crystal & space group & functional & result & experiment \\
\hline
Mn2SiN & P6_3/mmc & r²SCAN & E_form -0.3 eV per atom & - \\
Li7CdMn6S7Br7 & P3 & r2SCANh & E_form -1.4 eV per atom & - \\
YInW2N6 & Pmmm & r²SCAN & net magnetization 0.0 Bohr magnetons per atom & - \\
CaTi2O4 & Pmmn & r2SCAN+U & volume per atom 13 A^3/atom & CaTi2O4 (Cmcm): volume = 10.87 Å³/atom (diffraction) \\
VWC2 & P63/mmc & r²SCAN & ρ_calc 11.11 g/cm³; ΔE vs. competing phases 152 meV/atom; atomisation energy per atom 7.21 eV per atom; total DOS at the Fermi energy 0.33 per eV per atom & - \\
Ag2AlBO4 & P2_1/c & r²SCAN & ρ_calc 5.77 g/cm³; ΔE vs. competing phases 71 meV/atom; atomisation energy per atom 5.22 eV per atom & - \\
BaPdO2 & Pnma & an optimally tuned hybrid (PBE-based) & tuned amount of Fock exchange in the short range 24.3 %; spread of the Wannier function used for tuning 1.26 Å² & - \\
Ga2V3S6 & R32 & rev-vdW-DF2 & net magnetization 0.0 Bohr magnetons per atom & - \\